r²SCAN+rVV10 run on Bi3TlTe2I6 (C2) finished: calculated density = 6.12 g/cm^3, cohesive energy = 2.44 eV/atom
Boltzmann equation in r²SCAN run on G-neodymium pyrosilicate, temperature: 300 finished: average lattice thermal conductivity at 300 K (r2SCAN) = 1.45 W/(m K), lattice thermal conductivity along the least conductive direction at 300 K (BTE, r2SCAN) = 1.40 W/(m K), ratio of κL in the most conductive direction to that in the least conductive at 300 K (Boltzmann transport, r²SCAN) = 1.11, ⟨Γ/ω⟩ (phonon BTE, r2SCAN, 300 K) = 2.95 %, coherence fraction κC/(κP + κC) at 300 K from r2SCAN BTE calculations = 32.21 % [expt.: Nd2Si2O7 (P41): thermal conductivity 1.2 W/(m K) (polycrystal, 295 K, steady-state thermoreflectance)]
r²SCAN+rVV10 run on ordered MgBe4Se3.5S1.5 (P-4m2) finished: G-modulus = 45 GPa, modulus of elasticity = 113 GPa
r²SCAN+DMFT at 600 K with no U on the anions and a fixed double counting, paramagnetic, with an assumed rate for phonons run on Mn3Sb (Cmcm), double counting: fixed, bands: r2scan, kelvin: 600 finished: electrical resistivity ρ of the paramagnetic phase at 600 K from DMFT = 236 μΩ cm, DMFT thermopower in the paramagnetic state at 600 K = -6 uV/K
DFT (r2SCAN) run on SnBiSbO6 (P312) finished: Fröhlich coupling constant for electrons = 1.97, large electron polaron binding energy = 108.5 meV, effective mass of the large electron polaron = 0.672 m₀, Fröhlich αh = 2.35, hole Fröhlich polaron binding energy E_pol = 130.4 meV, effective mass of the large hole polaron = 1.060 m₀
DFT (r2SCAN) run on MgBeSiO4 (Pnma) finished: heat of formation = -2.89 eV/atom
r²SCAN+D4, from the Fermi surface run on HfI (P4/nmm) finished: average plasma frequency ωp = 1.65 eV
Boltzmann equation in PET-MAD, on a structure that the potential relaxed and DFT didn't run on Mg3Co7Pt3Au13O26 (R3), temperature: 300, grain: 50 finished: average lattice thermal conductivity at 300 K from the Boltzmann transport equation with a machine-learned potential = 14.11 W/(m K), MLIP-BTE lattice thermal conductivity κL in the best-conducting direction at 300 K = 17.95 W/(m K), phonon thermal conductivity κph in the direction where it is lowest, from the Boltzmann equation with an ML potential at 300 K = 12.19 W/(m K), max-to-min anisotropy ratio of the phonon thermal conductivity at 300 K from BTE calculations with a machine-learned force field = 1.47, mean phonon thermal conductivity κph at 300 K for isotopically pure material (Boltzmann transport, machine-learned force field) = 14.17 W/(m K), average phonon linewidth as a percentage of frequency at 300 K from a BTE calculation with a machine learning potential (MLP) = 0.60 %